DFT results

| compound | symmetry | case | theory | result | measured |
|---|---|---|---|---|---|
| triclinic W3SeF16 | P1 | - | r²SCAN | net moment 0.00 μB per atom | - |
| tetragonal Ba2Nb4O7 | I4/mmm | - | PBEsol | shear modulus 86 GPa; Young's modulus 220 GPa | - |
| trigonal YThBeAl2Si3 | P3m1 | - | r²SCAN | density 4.97 g/cm³; energy above competing phases 42 meV/atom; cohesive energy 4.87 eV/atom; states at Fermi level 0.29 per eV per atom | - |
| orthorhombic TaMo2Te5I | Pmmn | - | r²SCAN | shear modulus 21 GPa; Young's modulus 50 GPa | - |
| trigonal Na2Zr3O2N2 | P-3m1 | - | r2SCAN+rVV10 | shear modulus 32 GPa; Young's modulus 87 GPa | - |
| tetragonal Co2MnSc6O12 | I4_1/amd | neutral O monovacancy (V_O) | r2SCAN+U+rVV10 | change of the net moment by a vacancy 0.00 μB | - |
| (0001)-oriented trigonal Rb2In4Se7 surface | P31c | - | r2SCAN+rVV10 | surface energy 0.23 J/m² | - |
| tetragonal BaRh4Al4 | P4/mmm | - | r²SCAN | surface energy of the lowest termination of the easiest face 0.13 J/m²; work function of the lowest termination of the easiest face 2.39 eV | - |
| orthorhombic Co5Ir4 | Cmcm | - | r²SCAN | bulk modulus 269 GPa | - |
| Sr6YAl(BO3)6 | R-3 | - | an estimate of Ce³⁺'s light (r2SCAN+U ΔSCF and a learned potential's force constants, scaled to measurement) | estimated energy of Ce³⁺'s 5d-4f emission 3.40 eV | - |
| hexagonal WMoS4 | P-6m2 | - | r²SCAN | calculated band gap 1.07 eV | WMoS4 (alloy, P63/mmc): band gap = 1.4 eV (photoluminescence at ambient conditions) |
| orthorhombic PdPtGa | Pnma | - | r²SCAN | shear modulus 47 GPa; Young's modulus 129 GPa | - |